formula, symmetry, system, measured, functional, volume per atom [Å^3/atom]
YMg2SbO6, "R3, No. 146", -, -, HSE, 11.6
PtSn2S6, "C2/m, No. 12", at 6 GPa, -, rVV10, 20.2
InN, P42/mnm, -, InN (P63mc): volume = 15.39 Å³/atom (diffraction), r²SCAN, 16.4
PtCo2W, "I4/mmm, No. 139", at 5 GPa, -, GGA-PBEsol, 12.4
CuNb7, "I4/mmm, No. 139", -, -, GGA-PBEsol, 16.9
Cd3Pt, "I4/mmm, No. 139", -, -, BLYP, 20.7
Pd5Co, "Cmmm, No. 65", at 7.5 GPa, -, PET-OMat-S (machine-learned potential), 14.1
Co7RuTa4, "P2/m, No. 10", +1.2% biaxial strain in the (001) plane, -, GGA-PBEsol, 12.7
Bi4SeSTe4, C2/m, C2/m order with 100% unlike pairs, -, r2SCAN+D3(BJ), 32.6
Al7PAs2Sb4, "R3m, No. 160", at 6 GPa, -, r²SCAN, 24.2
MoCaF6, "Fm-3m, No. 225", -, -, PET-OMat-S (machine-learned potential), 19.3
Lu2SbBi, "R-3m, No. 166", -, -, r²SCAN, 28.9